DFT results

compound & symmetry & system & theory & remark & V/N [A^3/atom] & measured \\
\hline
cubic Y4P3Bi & #221 & - & r²SCAN & - & 25.1 & - \\
monoclinic Hg9BeMg2S6Te6 & #8 & - & r²SCAN & - & 29.1 & - \\
tetragonal GaIn4P5 & #82 & - & SevenNet-l3i5+D3(BJ) (machine-learned potential) & - & 24.4 & - \\
face-centered cubic iridium & - & - & SCAN & - & 13.6 & volume = 14.15 Å³/atom (diffraction) \\
cubic AlPt7 & #225 & - & HISS & - & 14.8 & - \\
trigonal Ir3MnSc2 & #164 & - & r²SCAN & - & 15.8 & - \\
cubic perovskite lead(II) zirconate & - & - & LDA & - & 13.9 & PbZrO3 (Pbam): volume = 14.27 Å³/atom (100 K, diffraction) \\
TiV5Ge2 & P-4m2 & at 12 GPa & GGA-PBEsol & - & 12.7 & - \\
trirutile-type lithium hexafluorotitanate & - & 9 GPa & PET-OMat-S (machine-learned potential) & - & 9.8 & Li2TiF6 (P42/mnm) at ambient pressure: volume = 10.64 Å³/atom (diffraction) \\
TiPtTe4 & P2/m & at 6 GPa & r2SCAN+D3(BJ) & - & 24.0 & - \\
La3CuSiSe7 & P63 & - & GGA-PBEsol & - & 24.6 & - \\
monoclinic Sn3Ti2S5Se5 & #8 & - & r2SCAN+D3(BJ) & - & 23.2 & - \\
C15 LaOs2 & Fd-3m & - & HSE06 & - & 19.0 & volume = 19.29 Å³/atom (diffraction) \\
triclinic C12H24N2S2 & #2 & - & r2SCAN+D3(BJ)-ATM+SOC & - & 8.9 & - \\
zincblende SiSn & - & ε_biax = -0.75% in the (111) plane & HSE06 & - & 26.7 & - \\
rhombohedral Co3Ge2 & #166 & - & MACE-MPA-0 (machine-learned potential) & - & 13.0 & - \\
Zr2V2B3 & C2/m & +1% biaxial strain in the (010) plane & GGA-PBEsol & - & 13.5 & - \\
tetragonal RhCs2F5 & #123 & - & SevenNet-0 (machine-learned potential) & - & 22.7 & - \\
tetragonal Ru8Mo & #139 & - & HSE06 & - & 13.5 & - \\
Fe3CoPt2Ni2 & Pmmm & - & GGA-PBEsol & - & 12.0 & - \\
rhombohedral Pd3Si4 & #166 & - & GGA-PBEsol & - & 15.5 & - \\
monoclinic AuCs5Cl4 & #12 & - & PET-OMAD-S+D3(BJ) (machine-learned potential) & - & 39.2 & - \\
cubic Nb15Ti & #221 & ε_biax = +1.6% in the (110) plane & HSE06 & - & 17.8 & - \\
trigonal BiSnCsBr6 & #149 & - & PET-OMat-S (machine-learned potential) & - & 45.9 & - \\
KOsBr6 & R-3m & at 1 GPa & PET-OMat-S (machine-learned potential) & - & 34.4 & - \\
orthorhombic FeNiLa2Si4 & #38 & - & PET-OMat-S (machine-learned potential) & - & 18.1 & - \\
Re3S3SeTe2 & Cm & - & rev-vdW-DF2 & - & 21.0 & - \\
tetragonal Al6IrSm & #123 & - & SevenNet-0 (machine-learned potential) & not the ground state & 19.1 & - \\
hexagonal Cu2Pt3Ba & #191 & under uniaxial strain of +2.4% in the [0001] direction & LDA & - & 17.3 & - \\
trigonal Au2MgBaAs2 & #164 & - & r²SCAN & - & 22.8 & - \\
C10H8 & P21/c & at 1 GPa & rVV10 & - & 8.7 & C10H8 (P21/c) at ambient pressure: volume = 9.50 Å³/atom (80 K, diffraction) \\
Na5CuN2 & I4/mmm & at 4 GPa & GGA-PBEsol & - & 20.6 & - \\